{"compound": "Ba3LaO4", "space_group": "I4/mmm", "method": "MACE-MPA-0 (machine-learned potential)", "volume [Å³/atom]": 21.1}
{"compound": "TlAu2Sb", "space_group": "Pm", "method": "DFT-HSE06", "remark": "doubtful", "mean Fermi velocity [10⁵ m/s]": 10.27}
{"compound": "BeCdGeS3O", "space_group": "P1", "system": "-1% biaxial strain in the (010) plane", "method": "DFT-PBEsol", "remark": "without LO-TO splitting", "highest zone-center phonon [cm-1]": 803}
{"compound": "Bi2SnSe5", "space_group": "P1", "method": "r2SCAN+D3(BJ)", "remark": "without LO-TO splitting", "highest zone-center phonon [cm-1]": 246}
{"compound": "RbKBaSrCl6", "space_group": "R3", "method": "PET-OMAD-S+D3(BJ) (machine-learned potential)", "bulk modulus [GPa]": 22}
{"compound": "CdIn4P4S", "space_group": "R3m", "method": "DFT-HSE06", "calculated smallest direct gap [eV]": 1.287}
{"compound": "ordered Zr0.75Ti0.25AuAl", "space_group": "C2/m", "method": "DFT-r2SCAN", "formation energy [eV/atom]": -0.63}
{"compound": "TiPSe", "space_group": "Immm", "method": "optPBE-vdW", "density of states within about 0.2 eV of the Fermi level [states/eV per atom]": 0.173}
{"compound": "MgCd6Se6Te", "space_group": "R3m", "method": "DFT-HSE06", "calculated band gap [eV]": 1.43}
{"compound": "HfTiAg", "space_group": "P4/nmm", "method": "MACE-MPA-0 (machine-learned potential)", "lowest optical phonon at the zone centre (negative if imaginary) [cm⁻¹]": 62.60}
{"compound": "Ba2CdF6", "space_group": "Immm", "method": "HSE06+BSE", "binding energy of the lowest direct exciton [eV]": 1.439, "energy of the lowest bright exciton [eV]": 5.713, "refractive index at 589 nm with excitons": 1.612}
{"compound": "CaPt5", "space_group": "P6/mmm", "method": "DFT-PBEsol", "density [g/cm³]": 15.78, "mean distance to the nearest neighbour [Å]": 2.729, "lattice constant a [Å]": 5.310, "lattice constant c [Å]": 4.376, "mean distance from the Ca site to its 18 nearest neighbours [Å]": 3.316, "measured": "a = 5.322, c = 4.368 Å"}